DFT results

With HSE06, we obtain for Na$_{2}$S (sodium sulfide) [No. 136] a calculated smallest direct gap of 2.824 eV. With r2SCAN+rVV10, we obtain for WTiAl$_{10}$ intermetallic [No. 149] a volume of 15.4 Å³/atom. With rVV10, we obtain for ordered Hf$_{0.25}$Ti$_{0.75}$Se$_{2}$ [No. 1] (remark: doubtful: it includes the strain energy of another functional's geometry) an energy of mixing from HfSe2 and TiSe2 in the P21/c structure of 8.767 meV/atom. Calculations on Al$_{4}$Ba$_{2}$Ca$_{2}$Ga$_{3}$In [No. 107] with PET-OMat-S (machine-learned potential) yield an energy of formation of -0.37 eV/atom. With PBEsol, we obtain for ZnSiN2 [I-42d] a static permittivity of 9.6. Calculations on BaSnS$_{2}$ (barium tin sulfide) [No. 6] with PET-MAD-S 1.6 (machine-learned potential) yield an energy of formation of -1.52 eV/atom. Calculations on BaCa$_{4}$Cd intermetallic [No. 123] (-3% biaxial strain in the (001) plane) with LDA yield a density of states within about 0.2 eV of the Fermi level of 1.369 states/eV per atom. With LDA, we obtain for Ge$_{3}$S$_{2}$Se$_{3}$Sn$_{2}$ [No. 160] (remark: doubtful: it relaxed to a cell whose proportions differ from the given one's by over 8%) a volume of 22.0 Å³/atom. Calculations on Mg$_{2}$AuAg intermetallic [No. 123] with PBEsol yield a resistivity times mean free path, ρλ (in the basal plane) of 9.514 10⁻¹⁶ Ω m², a resistivity times mean free path, ρλ (along c) of 9.261 10⁻¹⁶ Ω m², a Poisson's ratio (Hill average) of 0.328, a longitudinal speed of sound in a polycrystal of 3.880 km/s, a transverse speed of sound in a polycrystal of 1.965 km/s and an elastic Debye temperature of 252.9 K. With PET-OMAD-S (machine-learned potential), we obtain for VNbC (vanadium niobium carbide) [No. 160] a volume of 12.4 Å³/atom. Calculations on AsPSr$_{2}$Zn [No. 11] with LDA (remark: doubtful: it includes the strain energy of another functional's geometry) yield an energy of formation of -0.90 eV/atom. Calculations on MgBe$_{2}$As$_{2}$ (magnesium beryllium arsenide) [No. 164] with r²SCAN yield an elastic constant C33 of 166.8 GPa, an elastic constant C44 of 34.25 GPa, a Poisson's ratio (Hill average) of 0.239, a longitudinal speed of sound in a polycrystal of 6.163 km/s, a transverse speed of sound in a polycrystal of 3.611 km/s and an elastic Debye temperature of 474.1 K. Calculations on C2GeSi9 [P3m1] with HSE06 yield an elastic Debye temperature of 663.6 K. In experiments on Sn (I41/amd), the volume is 27.05 Å³/atom (diffraction). With r²SCAN, we obtain for Sn [No. 139] a volume of 37.5 Å³/atom. Calculations on Ga$_{2}$GeO$_{4}$ [No. 40] with PBEsol yield a mean electronic relative permittivity of 3.919 and a long-wavelength refractive index (mean over directions) of 1.980. With PBEsol, we obtain for AlAs$_{2}$Ga$_{2}$P [No. 156] a bulk modulus of 75 GPa.